compound & symmetry & measured & method & volume [A^3/atom] \\
\hline
ordered LaZnAl₀.₂₅In₀.₇₅ & Pm & - & r²SCAN & 24.9 \\
Ni₅GaAs & P4/mmm & - & r²SCAN & 11.9 \\
strontium metavanadate & C2/m & SrV2O6 (Pnma): volume = 12.49 Å³/atom (diffraction) & r2SCAN+D3(BJ) & 12.8 \\
Ba₂SrAg₃O₆ & C2/m & - & MACE-MPA-0 (machine-learned potential) & 16.9 \\
V₄Pt₅Au & P4/mmm & - & PET-OMat-S (machine-learned potential) & 14.8 \\
Hf₂Zr₂PtCu & Pm & - & r²SCAN & 19.3 \\
Ag₂SiTe₃ & Cc & - & HSE & 30.6 \\
cesium magnesium triiodide & P6₃/mmc & - & GGA-PBEsol & 39.8 \\
In₃BNP₃ & Cm & - & r²SCAN & 18.8 \\
Cs₂AsPS₆ & Imm2 & - & GGA-PBEsol & 29.9 \\
Re3CdGe2 & P6/mmm & - & HSE & 17.8 \\
ordered Mg₀.₂₅Zn₀.₅Hg₀.₂₅Te & I4̄ & - & HSE & 31.6 \\
LaZrPd₂Sb₂ & P3̄m1 & - & PET-OMat-S (machine-learned potential) & 22.6 \\
YAuSi & Cmc2₁ & YAuSi (P63mc): volume = 20.03 Å³/atom (diffraction) & GGA-PBEsol & 19.9 \\
La₂Ni₂O₅ & P4₂/m & - & PET-MAD-S 1.6 (machine-learned potential) & 13.1 \\
Ga₂Al₂NP₃ & Cm & - & r2SCAN+SOC & 17.5 \\
Ti₃Ir₂CoInGaAl & Pm & - & GGA-PBEsol & 14.9 \\
ordered ZnS₀.₅Te₀.₅ & I4̄2d & - & HSE & 24.1 \\
ordered Sn₀.₅SiGe₁.₅C & Pmm2 & - & GGA-PBEsol & 15.9 \\
monoclinic Ba₂BiSbO₆ & - & volume = 15.54 Å³/atom (diffraction) & DFT-LDA & 15.4 \\
Mo₅CuAl₂ & P4̄m2 & - & PET-OMAD-S (machine-learned potential) & 14.6 \\
ordered Al₀.₃₇₅In₀.₁₂₅Ga₀.₅P₀.₇₅Sb₀.₂₅ & Pm & - & r²SCAN & 23.0 \\
HgGa₄Sb₄Te & Cm & - & r²SCAN & 30.0 \\
Ti₃Ir₃Si₂Ge & P6̄ & - & GGA-PBEsol & 14.5 \\
BaAgAsTe₃ & P2₁/m & - & GGA-PBEsol & 29.8 \\
ordered Zr₀.₅Ti₁.₅CS & P3m1 & - & PET-OMat-S (machine-learned potential) & 13.3 \\
ordered CdSe₀.₇₅Te₀.₂₅ & R3m & - & HSE & 30.5 \\
Sn3Ge2S5Se5 & Cm & - & SevenNet-l3i5+D3(BJ) (machine-learned potential) & 23.2 \\
Ag₂Al & C2/c & - & GGA-PBEsol & 16.1 \\
selenious anhydride & Pmc2₁ & SeO2 (P42/mbc): volume = 14.65 Å³/atom (173 K, diffraction) & HSE06+D3 & 14.8 \\
InAlTe₃ & P2₁/c & - & PET-OMAD-S (machine-learned potential) & 33.1 \\
MgCd₂S₂Se & Imm2 & - & r2SCAN+SOC & 25.6 \\